r2SCAN meta-GGA run on TaAlCo3Ni in R3m (remark: doubtful: it includes the strain energy of another functional's geometry) finished: enthalpy of formation = -0.20 eV per atom
HSE06 hybrid DFT run on L12 TiPd3 finished: bulk modulus K = 199 GPa
r2SCAN meta-GGA run on Bi5GeS5 in C2/m finished: volume per atom = 26.9 Å^3/atom
MACE-MPA-0 (machine-learned potential) run on TiCoNiAl in P4222 finished: volume per atom = 12.7 Å^3/atom
vdW-DF-cx run on ilmenite-type ZnSnO3, +1.5% shear strain between [11-20] and [0001] finished: calculated energy band gap = 1.53 eV; vs experiment: unstrained ZnSnO3 (R-3): band gap = 3.7 eV (powder, optical absorption)
PET-OMat-S (machine-learned potential) run on CoCd2 in Fddd finished: volume per atom = 18.2 Å^3/atom
rVV10 run on MnFe4Co2Pt in I4/mmm, on the lattice of MnFe4Co2Ni finished: net magnetic moment μ = 2.11 μB per atom
WC run on Tl3SbBr6 in Fm-3m finished: volume per atom = 37.4 Å^3/atom